Simulation summary

formula  symmetry  case  experimental value  method  remark  result
NiMo2W  I4/mmm, No. 139  -  -  DFT (PBEsol)  -  density of states within about 0.2 eV of the Fermi level 0.897 states/eV per atom; mean Fermi velocity 4.013 10⁵ m/s; shear modulus (Hill average) 57.45 GPa; Young's modulus (Hill average) 160.8 GPa; elastic constant C11 291.3 GPa; elastic constant C12 240.8 GPa
AuRh  Fddd, No. 70  -  -  WC  -  density of states within about 0.4 eV of the Fermi level 1.229 states/eV per atom; spin polarisation near the Fermi level -9.22 %; largest spin moment on one atom 0.793 μB
PdAuAgSn2  P3m1  on the lattice of PdAuCuSn2  -  BEEF-vdW  -  density of states within about 0.2 eV of the Fermi level 0.314 states/eV per atom
Ba3La  Cmmm  on the lattice of Ba3Sr  -  r2SCAN meta-GGA  -  lowest optical phonon at the zone centre (negative if imaginary) 19.33 cm⁻¹
AlInMgSe4  I-4, No. 82  -  -  r2SCAN meta-GGA  -  lattice constant a 5.929 Å; lattice constant c 10.94 Å; density 4.160 g/cm³; mean distance to the nearest neighbour 2.453 Å; mean distance from Se to its 3 nearest neighbours 2.528 Å
Al2Co3Mo3  R32, No. 155  at 12 gigapascals  -  DFT-LDA  -  density of states within about 0.2 eV of the Fermi level 0.840 states/eV per atom
In2C3N6  C2/m, No. 12  +3% [100] uniaxial strain  -  HSE06 hybrid DFT  -  longest distance from C to its first shell of neighbours 1.269 Å
CuLi4AsBrCl  Imm2, No. 44  -  -  PET-OMat-S (machine-learned potential)  -  volume 23 Å³ per atom
GdAsO4  I41/amd, No. 141  -  -  HSE06 hybrid DFT  -  volume 14 Å³ per atom
MoTiCSi  Pmm2, No. 25  -  -  HSE06 hybrid DFT  -  calculated band gap 0.0 eV
Ba2S3  P-1, No. 2  -  -  rVV10  doubtful: it includes the strain energy of another functional's geometry  formation energy -1.8 eV per atom
ordered Hf0.5Zr0.5Mo2  F-43m, No. 216  -  -  HSE06 hybrid DFT  -  formation energy -0.1 eV per atom
KRbCs2Cl2F2  P2/m, No. 10  -  -  r²SCAN+D3(BJ)  -  mean electronic relative permittivity 2.201; long-wavelength refractive index (mean over directions) 1.484
RhRuFeGe  F-43m, No. 216  -  -  HSE06 hybrid DFT  -  volume 13 Å³ per atom
HfSnO3  Pm-3m, No. 221  -  -  HSE06 hybrid DFT  doubtful: it includes the strain energy of another functional's geometry  formation energy -2.4 eV per atom
SrAl2S4  Cccm  -  -  PET-OMat-S (machine-learned potential)  -  volume 24 Å³ per atom
MoTiS2Te2  P3m1, No. 156  -  -  HSE06+D3(BJ)  -  calculated smallest direct gap 0.938 eV; shear modulus (Hill average) 36.45 GPa; Young's modulus (Hill average) 90.60 GPa; elastic constant C11 166.4 GPa; elastic constant C12 46.99 GPa; elastic constant C13 18.37 GPa
Al2TlMn  I4/mmm, No. 139  -  -  DFT (PBEsol)  not the ground state  magnetic moment 0.6 μB per atom
MnTe  F-43m  on the lattice of MgTe  MnTe (F-43m): highest zone-centre phonon = 190 cm⁻¹ (film, 17 K, Raman scattering)  DFT (PBEsol)  without LO-TO splitting  highest zone-center phonon 160 cm⁻¹
AlMg3ScO6  R3m, No. 160  -  -  r2SCAN meta-GGA  -  volume 11 Å³ per atom
Al2GaScN4  P3m1, No. 156  -1.5% strain along [0001], no Poisson relaxation  -  DFT (PBEsol)  -  calculated smallest direct gap 3.176 eV
Ti4InGeN2  P-6m2  -  -  r2SCAN meta-GGA  -  density of states within about 0.2 eV of the Fermi level 0.522 states/eV per atom
Mg2AgGaSe4  I-42m  +1.12% shear strain between [100] and [001]  -  HSE06 hybrid DFT  -  calculated band gap 2.5 eV
AlNaAsH  P63mc, No. 186  -1% [11-20] uniaxial strain  -  r2SCAN meta-GGA  -  static dielectric constant 10
Al4P2AsSb  R3m, No. 160  -  -  PET-OMat-S (machine-learned potential)  -  lowest optical phonon at the zone centre (negative if imaginary) 47.47 cm⁻¹; mean lattice thermal conductivity at 300 K 21.10 W/(m K); lattice thermal conductivity across the c axis at 300 K 27.23 W/(m K); mean lattice thermal conductivity at 300 K with a single isotope of each element 21.21 W/(m K)
AgIn2  P4/mmm  -  AgIn2 (I4/mcm): volume = 22.17 Å³/atom (diffraction)  SevenNet-l3i5 (machine-learned potential)  -  volume 24 Å³ per atom
KTlS  P3m1  -  -  DFT (PBEsol)  -  lowest optical phonon at the zone centre (negative if imaginary) 86.95 cm⁻¹; mean electronic relative permittivity 5.739; long-wavelength refractive index (mean over directions) 2.396; birefringence (extraordinary less ordinary index) -0.265
Al2BeTe4  I-4, No. 82  -  -  DFT-LDA  -  volume 28 Å³ per atom
BiAg3K3P  R3m, No. 160  -  -  r²SCAN+D3(BJ)-ATM+SOC  -  hole mass (harmonic mean over directions) 0.561 m_e
KLi2I3  P-4m2, No. 115  at 4 gigapascals  -  HSE06 hybrid DFT  -  volume 29 Å³ per atom
Ir2YCa  P4/mmm, No. 123  -  -  r²SCAN+rVV10  -  volume 19 Å³ per atom
GaLaSe2  P21, No. 4  at 1 gigapascals  -  PET-OMAD-S (machine-learned potential)  without LO-TO splitting  highest zone-center phonon 205 cm⁻¹